Task: estimate the DFT-r2SCAN result for the point defect P<sub>S</sub> in Cu<sub>2</sub>InBS<sub>4</sub> in I-4 (1 of 20 replaced).
Answer: calculated widest gap near the Fermi level 1.345 eV and calculated gap between filled and empty levels 0.000 eV

Task: estimate the DFT-PBEsol result for N substituting for O in Cs4RhO4 in I4/m (1 in 16) (remark: not the ground state; doubtful).
Answer: calculated widest gap near the Fermi level 0.264 eV

Task: estimate the DFT-HSE06 result for Bi substituting for Cd in Cu2CdSiS2Se2 in C2 (1 in 4) (remark: doubtful: the k-mesh, or the interpolation on it, may be too coarse).
Answer: calculated widest gap near the Fermi level 0.815 eV, net spin moment of the cell 0.500 μB and largest spin moment on one atom 0.147 μB

Q: What does DFT-HSE06 give for Mo substituting for Al in ZnAl2O4 spinel in Fd-3m (1 in 8)?
A: The calculated widest gap near the Fermi level is 2.856 eV, the calculated gap between filled and empty levels is 2.856 eV, the net spin moment of the cell is 3 μB and the largest spin moment on one atom is 1.923 μB.

Task: estimate the DFT-HSE06 result for the point defect Co<sub>Ac</sub><sup>0</sup> in Ac<sub>2</sub>CoSnO<sub>6</sub> in C2/m (supercell of 30 atoms) (remark: not the ground state; doubtful).
Answer: calculated widest gap near the Fermi level 0.796 eV

Task: estimate the DFT-HSE06 result for the point defect V<sub>I</sub><sup>0</sup> (site 3 of 4) in MoI<sub>3</sub> (molybdenum triiodide) in Pmmn (supercell of 32 atoms).
Answer: calculated widest gap near the Fermi level 1.326 eV, calculated gap between filled and empty levels 1.326 eV, net spin moment of the cell 1 μB and largest spin moment on one atom 2.676 μB

Measurements on MgZn2O3 (alloy, P63mc) find a band gap of 3.99 eV (film, optical transmission).
Task: estimate the DFT-HSE06 result for Ag substituting for Zn (site 4 of 4) in MgZn2O3 in P3m1 (1 in 16).
Answer: calculated widest gap near the Fermi level 1.814 eV, calculated gap between filled and empty levels 0.000 eV, net spin moment of the cell 1 μB and largest spin moment on one atom 0.274 μB

Task: estimate the DFT-r2SCAN result for a neutral O vacancy (next to 4 Mg and 2 V) in Mg3VO4 in P2/c (32-atom cell).
Answer: calculated widest gap near the Fermi level 1.946 eV and calculated gap between filled and empty levels 1.946 eV

Q: What does DFT-HSE06 give for the point defect Sn<sub>As</sub> (site 2 of 3) in SrPt<sub>4</sub>As<sub>6</sub> in C2/c (1 of 24 replaced)?
A: The calculated widest gap near the Fermi level is 0.200 eV and the calculated gap between filled and empty levels is 0.000 eV.

Experimentally, Ba2ZrTiO6 (alloy, Pm-3m) has a band gap of 3.3 eV (diffuse reflectance).
Q: What does DSH+SOC give for Ba2ZrTiO6 in Fm-3m?
A: The calculated widest gap near the Fermi level is 4.935 eV and the calculated gap between filled and empty levels is 4.935 eV.

In experiments on ZnS (β, F-43m), the band gap is 3.6 eV (0 K).
Task: estimate the LDA+U result for 15R-zinc sulfide in R3m.
Answer: calculated widest gap near the Fermi level 2.103 eV and calculated gap between filled and empty levels 2.103 eV

Task: estimate the TASK result for ordered Mg<sub>0.25</sub>Cd<sub>0.25</sub>Zn<sub>0.5</sub>Se in P3m1.
Answer: calculated widest gap near the Fermi level 2.638 eV and calculated gap between filled and empty levels 2.638 eV